Task: estimate the r2SCAN result for Ca₂PtZn₂ (No. 15).
Answer: elastic constant C11 77.2 GPa, elastic constant C12 22.5 GPa, elastic constant C13 58.3 GPa, elastic constant C22 73.5 GPa, elastic constant C23 46.4 GPa and elastic constant C33 75.1 GPa

Task: estimate the r2SCAN result for Cs₂ReF₆ (No. 164).
Answer: shear modulus G 12.2 GPa, elastic modulus (E) 31.5 GPa, Poisson's ratio 0.30, density ρ 5.52 g cm⁻³, B 25.2 GPa and elastic anisotropy (universal index) 0.35

Q: What does r2SCAN give for Ag₇Au₃ (No. 12)?
A: The N(EF) including spin-orbit coupling is 0.25 per eV per atom.

Q: What does r²SCAN+U shifted to the HSE06 gap give for MnIn3O6 (R-3)?
A: The refractive index in the long-wavelength limit is 2.26, the high-frequency dielectric constant ε∞ is 5.10, the refractive index n (λ = 589 nm) is 1.82, the Δn(λ → ∞) is 0.082, the birefringence at 589 nm is 0.413 and the direct absorption onset at α = 1 μm⁻¹ is 1.49 eV.

Task: estimate the r2SCAN result for Rb₂ThUN₄ (No. 10).
Answer: volume 19.1 A^3/atom

Task: estimate the HSE06 result for gamma-Li₃VO₄.
Answer: calculated energy band gap 5.63 eV
In the lab, Li3VO4 (Pmn21) shows an optical gap of 3.87 eV (single crystal, UV-visible transmission edge).

Q: What does r2SCAN give for Sr2MgPt3Ga4 (P-4m2)?
A: The elastic constant C11 is 109 GPa, the elastic constant C12 is 68.1 GPa, the elastic constant C13 is 81.4 GPa, the elastic constant C33 is 123 GPa, the elastic constant C44 is 38.6 GPa and the elastic constant C66 is 24.3 GPa.

Q: What does r2SCAN give for CaMg₄Cu₂ (No. 136)?
A: The ħω_p (intraband, unscreened) is 5.38 eV, the minimum unscreened plasma energy over polarizations is 4.95 eV, the energy of the lowest-lying plasmon is 10.46 eV, the negative of the ratio of the real to the imaginary part of the permittivity at 633 nm is 1.6, the solar absorptance αs (opaque) is 20 % and the visible light transmission (VLT) through a 10 nm film is 31 %.

Q: What does r²SCAN+rVV10 give for CsCaTmCl6 (P312)?
A: The Bader partial charge averaged over Cs sites is 0.90 e, the Bader partial charge averaged over Ca sites is 1.60 e, the Bader partial charge averaged over Tm sites is 2.14 e and the Bader partial charge averaged over Cl sites is -0.77 e.

Q: What does r2SCAN give for Mn₂Co (No. 74)?
A: The bulk resistivity times mean free path along the axis where the product is largest is 48.3 ×10⁻¹⁶ Ω m² and the current spin polarization is 10 %.

Q: What does r²SCAN+rVV10 give for cubic Cs₂SnBr₆?
A: The bulk modulus B0 is 15 GPa.
Experimentally, Cs2SnBr6 (Fm-3m) has a bulk modulus of 11 GPa (powder, synchrotron X-ray diffraction to 20 GPa).

Q: What does r2SCAN give for SrMg₄Si₂ (No. 136)?
A: The mean imaginary dielectric constant ε₂ due to interband transitions at wavelengths of 800 to 2500 nm is 22.

Q: What does r²SCAN+rVV10 give for RbKZn₂Sb₂ (No. 164)?
A: The formation enthalpy is -0.50 eV atom⁻¹.

Q: What does r²SCAN shifted to the HSE06 gap give for dolomite CaMg(CO₃)₂?
A: The ordinary refractive index at 589 nm is 1.70 and the n (E ∥ c, λ = 589 nm) is 1.52.
When it is measured, the refractive index is 1.682 (dolomite, at 589 nm, in the basal plane) and the refractive index is 1.5 (dolomite, single crystal, at 589 nm, along c, 298 K).

Q: What does r2SCAN give for Ac2NHTe (I-4m2)?
A: The EFG Vzz (Ac) is -36.2 ×10²¹ V/m², the asymmetry parameter of the electric field gradient at Ac is 0.32, the EFG Vzz (N) is -0.41 ×10²¹ V/m², the asymmetry parameter of the electric field gradient at N is 0.00, the magnitude of CQ(N) is 0.205 MHz and the max. NQR freq. (N) is 0.153 MHz.

Task: estimate the r²SCAN+rVV10 result for Li₂Ba₂CeSe₅ (No. 12).
Answer: EFG Vzz (Li) 0.084 ×10²¹ V/m², asymmetry parameter of the electric field gradient at Li 0.49, magnitude of CQ(Li) 0.081 MHz, max. NQR freq. (Li) 0.042 MHz, EFG Vzz (Ba) 7.13 ×10²¹ V/m² and asymmetry parameter of the electric field gradient at Ba 0.28

Task: estimate the r²SCAN+U result for CuBe₂F₆ (No. 15).
Answer: average Bader volume of Cu 9.0 Å^3, average Bader volume of Be 1.3 Å^3 and average Bader volume of F 14.2 Å^3

Q: What does r2SCAN give for Ca₂ZnAl₃ (No. 8)?
A: The reflectance at a wavelength of 450 nm is 60 %, the reflectance at a wavelength of 550 nm is 60 %, the reflectance at a wavelength of 633 nm is 59 % and the reflectance at a wavelength of 650 nm is 58 %.

Q: What does r²SCAN+rVV10 shifted to the HSE06 gap give for ReCO₄N₃H₆ (No. 2)?
A: The direct absorption onset at α = 1 μm⁻¹ is 5.09 eV, the calculated optical absorption onset relative to Eg is 0.06 eV, the direct absorption onset at α = 10 μm⁻¹ is 5.87 eV, the direct absorption coefficient at 589 nm is 0.00 per μm and the maximum theoretical PV efficiency for a 0.5-micrometer-thick absorber (direct absorption only) is 0.0 %.

Task: estimate the r²SCAN+U result for CuOsF₇ (No. 74).
Answer: formation enthalpy -1.96 eV atom⁻¹

Task: estimate the r2SCAN result for SrZrP₂ (No. 166).
Answer: formation enthalpy -1.43 eV atom⁻¹

Q: What does r²SCAN+rVV10 give for Rb₄GeSe₄ (No. 137)?
A: The energy separation ΔE to the next valence band is 0.00 eV.

Q: What does r2SCAN give for TaRuPtCu (F-43m)?
A: The reflection dip wavelength λ_dip is 570 nm and the reflectance at the dip is 48 %.

Q: What does r²SCAN+rVV10 give for KTlWS4 (P21/m)?
A: The effective mass of holes in the b direction is 0.60 m_e, the effective hole mass along a direction 2° from the a axis is 1.5 m_e and the hole effective mass at 2° from the c* axis is 27 m_e.